Computed values

[LDA] ordered Ga0.6Al0.4P0.6As0.4 [R3m, no. 160]: calculated band-gap energy = 1.14 eV
[PBE] Hf3 O8 Sn1 [I-42m, no. 121]: D_calc = 9.377 g cm⁻³, mean distance to the closest neighbouring atom = 2.046 Å, lattice parameter a = 5.109 Å, unit-cell parameter c = 10.62 Å, mean separation ⟨d⟩ between hafnium and its 4 closest neighbors = 2.095 Å, mean separation ⟨d⟩ between tin and its 4 closest neighbors = 1.997 Å
[r2SCAN+D4] In3GaN4 [Pm-3m] (remark: doubtful): density of states within about 0.4 eV of the Fermi energy = 0.056 states/eV per atom
[PBE] NbWC2 [P4/mmm]: density of states within about 0.2 eV of the Fermi energy = 0.404 states/eV per atom, average Fermi velocity = 8.149 10⁵ m/s
[r²SCAN] Cd2 S2 Se1 Zn1 [I-4m2, no. 119]: formation energy from the elements = -0.81 eV per atom
[LDA] ordered FeTe0.5Se1.5 [Pm, no. 6]: volume = 16.9 Å³/atom
[rev-vdW-DF2] Sn2Ge6S3Se5 [Pm]: volume = 23.7 Å³/atom
[PBE] NaMgF3 [Pnma], (100) surface, 8.2 Å film: calculated band-gap energy = 5.92 eV
[vdW-DF] Fe1 Li1 P1 [P4/nmm, no. 129], Cu incorporated on the Fe sublattice (Cu_Fe), on 1 of 8 sublattice sites: density of states within about 0.4 eV of the Fermi energy = 0.404 states/eV per atom
[PBE+D3(BJ)] Bi2 In1 S2 Sb1 Te4 [Pm, no. 6], two-dimensional (2D) nanosheet, N = 3 layers: calculated min. direct gap = 0.554 eV
[SCAN] Co3 Ge2 Si1 Ti3 [P-6, no. 174] (remark: doubtful: it includes the strain energy of another functional's geometry): energy of mixing ΔE_mix (reference states: TiCoGe and TiCoSi, both in space group P31m) = -0.524 meV/atom
[PBE] CdZnTe2 [P-4m2], neutral Zn vacancy, 32-atom cell, from the pure elements (remark: doubtful: it includes the strain energy of another functional's geometry): E_form = 1.81 eV
[r²SCAN] ordered GaP0.5As0.5 [P3m1, no. 156]: lattice parameter a = 3.930 Å, unit-cell parameter c = 19.26 Å
[r2SCAN+SOC] rock-salt ZrN, (001) surface plane, 18.2 Å thick: surface energy σ = 1.55 J/m²
[MACE-MPA-0 (machine-learned potential)] Al1 Fe1 Mo1 [I4mm, no. 107], (100) surface plane, 7.1 Å thick: surface energy σ = 2.66 J/m²
[r2SCAN+D3(BJ)] B1 Be2 F2 K1 O3 [R32, no. 155], Cl incorporated on the O sublattice (Cl_O), on 1 of 12 sublattice sites: calculated maximum bandgap in the neighbourhood of the Fermi energy = 3.327 eV, calculated highest occupied to lowest unoccupied eigenvalue gap = 2.379 eV [observed: undoped B1 Be2 F2 K1 O3 (R32): optical gap 8.45 eV (UV absorption edge)]
[PBE+D3(BJ)] beta-BiI, neutral I-on-Bi antisite (I_Bi) (3-fold site), 24-atom supercell, Bi-rich conditions (remark: doubtful): E_form = 1.30 eV
[HSE06@PBE] Bi1 I2 S2 Sb1 [Pmc21, no. 26], two-dimensional (2D) nanosheet, N = 2 layers: calculated min. direct gap = 2.323 eV
[LDA] ReFe3 [P63/mmc], (0001) surface, 10.0 Å film (remark: doubtful): calculated band-gap energy = 0.00 eV
[PBE] As1 In3 N1 P1 [P3m1, no. 156], (11-20) surface plane, 8.1 Å thick: mean distance to the closest neighbouring atom = 2.362 Å, slab thickness d between the centres of the outermost atoms = 7.256 Å, minimum distance between any two atoms = 2.101 Å
[rev-vdW-DF2] 2H-WTe2 [P63/mmc, no. 194], two-dimensional (2D) nanosheet, number of layers: 1: valence band maximum below the vacuum level = 4.91 eV
[PBE] Al2 C2 Ca3 Hf3 [P-4m2, no. 115]: lattice parameter a = 4.657 Å, unit-cell parameter c = 9.471 Å
[PBE+rVV10L] Au1 In1 [P4/mmm, no. 123], (110) surface plane, 13.4 Å thick: electron work function = 4.37 eV
[PBEsol] Al1 C2 V1 [P63mc, no. 186], (10-10) surface plane, 5.7 Å thick: surface energy σ = 1.68 J/m²